Within DFT (LDA), α-quartz silica (#154) is found to have a calculated smallest direct gap of 5.917 eV. In the lab, SiO2 (P42/mnm) shows an optical gap of 8.75 eV (single crystal, 290 K, optical absorption threshold). Within DFT-PBE, BN (boron nitride) (#42) (uniaxial strain ∥ [010]: -1%) is found to have a calculated smallest direct gap of 4.521 eV. Experiment gives BN (hexagonal (h-BN), P63/mmc) a smallest direct gap of 6.45 eV (film, doped, 300 K, photocurrent excitation spectroscopy). Within DFT (LDA), InGa<sub>2</sub>AlS<sub>6</sub> (#146) is found to have a calculated smallest direct gap of 1.131 eV. scheelite-type zirconium silicate (+2% biaxial strain in (100), no Poisson relaxation) was studied in DFT-r2SCAN, where its calculated smallest direct gap equals 4.730 eV. Within r2SCAN0, trigonal magnesium arsenide is found to have a calculated smallest direct gap of 2.756 eV. As measured, Mg3As2 (cubic, Ia-3) has a band gap of 2.6 eV. Within PBE0@PBE, SnC3O8 (C2) is found to have a calculated smallest direct gap of 5.619 eV. CaMgAsI (Pmm2) was studied in PBE0, where its calculated smallest direct gap equals 2.836 eV. NaLiPdH<sub>4</sub> (#119) was studied in DFT-PBE, where its calculated smallest direct gap equals 2.292 eV. PbSrTi<sub>2</sub>O<sub>6</sub> (#25) was studied in DFT-PBE, where its calculated smallest direct gap equals 2.912 eV. Within r2SCAN+rVV10, ZnGeO<sub>2</sub> (#99) (under 1 GPa pressure) is found to have a calculated smallest direct gap of 2.079 eV. Within r2SCAN+rVV10, LaTaO<sub>4</sub> (lanthanum tantalate) (#13) (under uniaxial strain of +1% in the [001] direction, other dimensions fixed) is found to have a calculated smallest direct gap of 4.674 eV. Within HSE06@PBE, Ga3AlP3As (Cm) (+2.4% biaxial strain in the (001) plane) is found to have a calculated smallest direct gap of 1.885 eV. Ge<sub>2</sub>Sc<sub>2</sub>Te<sub>5</sub> (#164) ((0001) in-plane biaxial strain of +2.4%) was studied in HSEsol, where its calculated smallest direct gap equals 1.063 eV. Within DFT (LDA), PbZn4Se5 (R3m) is found to have a calculated smallest direct gap of 1.036 eV. Within DFT-r2SCAN, wurtzite zinc telluride is found to have a calculated smallest direct gap of 1.963 eV. Measurements on ZnTe (P63mc) find a band gap of 2.3 eV (nanostructure, micro-photoluminescence of single nanowires at room temperature). Sc<sub>2</sub>GaY<sub>2</sub>N<sub>5</sub> (#139) (under uniaxial strain of +1% in the [100] direction, other dimensions fixed) was studied in LAK, where its calculated smallest direct gap equals 0.926 eV.